* β1-ZnPd, +2% uniaxial strain along [100]: r²SCAN atomic volume 14.1 Å^3/atom; vs observed: unstrained ZnPd (P4/mmm): volume = 14.06 Å³/atom (diffraction)
* Ga4As3Bi (Pmm2), -0.75% biaxial strain in the (001) plane: GFN1-xTB (tight binding) atomic volume 27.0 Å^3/atom
* Cu3Au-type Cu3Pt: DFT-LDA atomic volume 11.9 Å^3/atom
* orthorhombic Ni2FeMnP2 (Pmn21), -1% biaxial strain in the (001) plane: GGA-PBEsol atomic volume 10.5 Å^3/atom
* hexagonal Zn3MnCsF9 (P-6c2): PBE+U atomic volume 20.2 Å^3/atom
* rhombohedral ordered In0.5Ga0.5Te (R3m): PBEsol+D3(BJ) atomic volume 30.0 Å^3/atom
* trigonal MnCo2Fe3 (P-3m1), +1% biaxial strain in the (0001) plane: PET-OMat-S (machine-learned potential) atomic volume 11.4 Å^3/atom
* t-tellurium: DFT-LDA atomic volume 32.1 Å^3/atom; vs observed: volume = 33.94 Å³/atom (diffraction)
* monoclinic NbSiO4 (P2): GGA-PBEsol atomic volume 17.8 Å^3/atom
* tetragonal niobia (I4/mmm): GGA-PBE (remark: doubtful) atomic volume 19.1 Å^3/atom; vs observed: Nb2O5 (C2/c): volume = 11.91 Å³/atom (diffraction)
* trigonal Sn3TiHfS5Se5 (P3m1), -1.5% biaxial strain in the (0001) plane: PBE+D3(BJ) atomic volume 22.5 Å^3/atom
* gray selenium: r2SCAN+D3(BJ) atomic volume 27.0 Å^3/atom; vs observed: volume = 26.10 Å³/atom (diffraction)
* orthorhombic ordered YTa0.5Nb0.5O4 (C222), +1.2% uniaxial strain along [001]: PET-MAD-S 1.6+D3(BJ) (machine-learned potential) atomic volume 14.6 Å^3/atom
* trigonal ordered Sc0.5Ga0.5N (P3m1): SevenNet-l3i5 (machine-learned potential) atomic volume 13.2 Å^3/atom
* trigonal Bi2Ca2Ba (P-3m1): LAK atomic volume 42.9 Å^3/atom
* hexagonal ordered Ta0.5Nb0.5C (P-6), at 5 GPa: AM05 atomic volume 11.7 Å^3/atom